First-principles data

* BaAl2S2Se2 in Cccm, neutral Se vacancy, 42-atom cell: DFT (PBEsol) calculated largest spacing between adjacent energy levels near the Fermi level 2.138 eV, calculated HOMO-LUMO energy gap ΔEHL 2.138 eV
* Ga4AgIr3La2 in P-4m2, neutral La on the Ga site (La_Ga) (site 2 of 3), 30 atoms/cell: SOGGA average DOS within approximately ±0.4 eV of the Fermi level 0.619 states/eV per atom
* Pt2MnSe6, neutral vacant Pt site (Va_Pt) in a sheet, 27 atoms/cell: DFT (PBEsol) net spin magnetization integrated over the cell 9 μB, maximum atom-resolved spin moment 3.005 μB
* ZnTi2N in P63/mmc, Li substitutional on Zn (Li_Zn), on 1 of 8 sublattice sites: r2SCAN meta-GGA average DOS within approximately ±0.4 eV of the Fermi level 0.540 states/eV per atom
* SrAs3 in C2/m, P substituting for As (3-fold site), 1 in 48: r2SCAN meta-GGA a 9.647 Å, unit-cell parameter b 7.714 Å, c 5.931 Å, average distance from the dopant site to its 3 nearest neighbors 2.346 Å, ΔV/V (per-atom volumes) -0.274 %
* NiB2SiO6 in R-3: r2SCANh calculated largest spacing between adjacent energy levels near the Fermi level 5.111 eV, calculated HOMO-LUMO energy gap ΔEHL 5.111 eV, maximum atom-resolved spin moment 1.767 μB
* SnTiSe4 in C2/m, 2D sheet, 1-layer slab: HSE06+D3(BJ) average DOS within approximately ±0.2 eV of the Fermi level 0.161 states/eV per atom
* Cu2USi2 in I4/mmm: DFT (PBEsol) average DOS within approximately ±0.4 eV of the Fermi level 1.305 states/eV per atom, electron spin polarization in an energy window around EF 67.00 %, maximum atom-resolved spin moment 1.907 μB; vs observed: ordered moment = 2 μB (for U, neutron powder diffraction)
* FeRuBa2O6 in Fm-3m, Ir substitutional on Fe (Ir_Fe), on 1 of 4 sublattice sites: v2-sregTM (remark: not the ground state) average DOS within approximately ±0.4 eV of the Fermi level 0.320 states/eV per atom, electron spin polarization in an energy window around EF 36.44 %, net spin magnetization integrated over the cell 25.07 μB, maximum atom-resolved spin moment 3.789 μB
* Ba4GeP in Fddd, Si substitutional on Ge (Si_Ge), on 1 of 4 sublattice sites: DFT (PBEsol) a 10.89 Å, unit-cell parameter b 10.91 Å, c 15.42 Å, average distance from the dopant site to its 8 nearest neighbors 3.354 Å, ΔV/V (per-atom volumes) -0.192 %
* Ag2SiTe3 in P21/c: DFT (PBEsol) formation enthalpy 0.0 eV atom⁻¹
* AgZn2MnS4 in I-42m: r2SCAN meta-GGA average DOS within approximately ±0.4 eV of the Fermi level 0.271 states/eV per atom, electron spin polarization in an energy window around EF 98.45 %, maximum atom-resolved spin moment 3.901 μB
* CV2 in P-3m1, In substitutional on vanadium (In_V), on 1 of 18 sublattice sites: DFT (PBEsol) average DOS within approximately ±0.4 eV of the Fermi level 0.615 states/eV per atom
* orthorhombic TlO4Cl in Pnma, (100) surface, 9.3 Å film: DFT (PBEsol) IP 7.2 eV
* GeBi4Te7 in P-3m1, S substitutional on Te (S_Te) (site 2 of 4), on 1 of 21 sublattice sites: rVV10 calculated largest spacing between adjacent energy levels near the Fermi level 0.389 eV, calculated HOMO-LUMO energy gap ΔEHL 0.389 eV; vs observed: undoped GeBi4Te7 (P-3m1): band gap = 0.21 eV (powder, temperature dependence of resistivity in the intrinsic region)
* Heusler TiPd2Al in Fm-3m: r2SCAN+SOC (remark: doubtful: it includes the strain energy of another functional's geometry) formation enthalpy -0.8 eV atom⁻¹